DFT results

* LiS$_{2}$Sb [I4$_{1}$/amd, no. 141]: r²SCAN volume per atom 20.1 Å³ per atom
* O$_{4}$ScTa [P$\bar{4}$m2, no. 115]: MACE-MPA-0 (machine-learned potential) volume per atom 10.8 Å³ per atom
* cubic perovskite CaO$_{3}$Zr, at 4.5 GPa: LDA volume per atom 13.0 Å³ per atom; vs experiment: CaO3Zr (Pm-3m) at ambient pressure: volume 12.99 Å³/atom (diffraction)
* IrWO5 [Amm2], +1% uniaxial strain along [010]: r²SCAN volume per atom 13.1 Å³ per atom
* AlAs$_{4}$Ga$_{2}$In [R3m, no. 160]: MACE-MPA-0 (machine-learned potential) volume per atom 25.0 Å³ per atom
* CHf$_{2}$N$_{2}$Zr [Imm2, no. 44]: PET-OMat-S (machine-learned potential) volume per atom 12.1 Å³ per atom
* Al$_{2}$CoNi$_{2}$ [I4/mmm, no. 139]: MACE-MPA-0 (machine-learned potential) volume per atom 11.6 Å³ per atom
* N$_{4}$Nb$_{3}$Ta [Pmm2, no. 25], +3% uniaxial strain along [010]: CHGNet 0.3.0+D3(BJ) (machine-learned potential) volume per atom 10.9 Å³ per atom
* hexagonal GaTe: LDA volume per atom 28.8 Å³ per atom; vs experiment: GaTe (C2/m): volume 29.94 Å³/atom (diffraction)
* AsB$_{2}$N [C2/m, no. 12], -2% biaxial strain in the (001) plane: GFN1-xTB (tight binding) volume per atom 9.9 Å³ per atom
* LuNbO$_{4}$ [P$\bar{4}$m2, no. 115]: PBEsol volume per atom 11.1 Å³ per atom
* Ga$_{4}$NSb$_{3}$ [P$\bar{4}$3m, no. 215]: r²SCAN volume per atom 23.6 Å³ per atom
* CsCl-type AgCl: PET-OMat-S (machine-learned potential) volume per atom 20.1 Å³ per atom; vs experiment: AgCl (Fm-3m): volume 21.33 Å³/atom (diffraction)
* zinc-blende GeSi [F$\bar{4}$3m, no. 216], +0.5% biaxial strain in the (001) plane: GFN1-xTB (tight binding) volume per atom 23.3 Å³ per atom
* BiIn$_{2}$O$_{6}$Y [P$\bar{3}$m1, no. 164]: SevenNet-l3i5 (machine-learned potential) volume per atom 15.2 Å³ per atom
* Al$_{2}$V [P6/mmm, no. 191]: r²SCAN volume per atom 14.5 Å³ per atom
* GaN$_{2}$Y [I4$_{1}$/amd, no. 141]: MACE-MPA-0+D3(BJ) (machine-learned potential) volume per atom 12.3 Å³ per atom
* Ga3AlAs4 [P3m1], +1.2% uniaxial strain along [0001]: LDA volume per atom 22.4 Å³ per atom
* BLaNNi [P4/nmm, no. 129], +1.6% biaxial strain in the (110) plane: CHGNet 0.3.0 (machine-learned potential) volume per atom 13.3 Å³ per atom; vs experiment: unstrained BLaNNi (P4/nmm): volume 13.29 Å³/atom (diffraction)
* PbSe$_{2}$Sn [R$\bar{3}$m, no. 166]: PBE volume per atom 28.8 Å³ per atom
* As$_{3}$Ga$_{4}$Sb [P$\bar{4}$3m, no. 215]: GFN1-xTB (tight binding) volume per atom 25.3 Å³ per atom
* SiGe7 [P-43m]: GFN1-xTB (tight binding) volume per atom 24.0 Å³ per atom
* GeMoSi$_{7}$W$_{3}$ [Cm, no. 8]: r²SCAN volume per atom 13.6 Å³ per atom
* layered perovskite O$_{4}$Sr$_{2}$Ti, +0.75% biaxial strain in the (100) plane: rigid-ion Morse (force field) volume per atom 14.0 Å³ per atom; vs experiment: unstrained O4Sr2Ti (I4/mmm): volume 13.58 Å³/atom (diffraction)
* BaHf$_{2}$O$_{6}$Sr [P4/mmm, no. 123]: PET-MAD-S 1.6+D3(BJ) (machine-learned potential) volume per atom 14.1 Å³ per atom
* Al$_{4}$AsP$_{3}$ [Amm2, no. 38]: PET-OMat-S (machine-learned potential) volume per atom 21.5 Å³ per atom
* cinnabar-type HgO: revPBE+D3(BJ) volume per atom 17.0 Å³ per atom; vs experiment: HgO (Imm2): volume 16.13 Å³/atom (diffraction)
* IrPtSi$_{2}$ [P2$_{1}$/m, no. 11]: PBEsol volume per atom 14.5 Å³ per atom
* InGa5N6 [Cm]: SevenNet-l3i5 (machine-learned potential) volume per atom 12.4 Å³ per atom
* BrHg$_{2}$I [I4mm, no. 107]: SevenNet-0 (machine-learned potential) volume per atom 38.3 Å³ per atom
* Pb3HfSn2S9 [Cmmm]: PET-MAD-S 1.6 (machine-learned potential) volume per atom 25.2 Å³ per atom
* Hf4S4SeTe3 [R3m]: PET-MAD-S 1.6 (machine-learned potential) volume per atom 27.0 Å³ per atom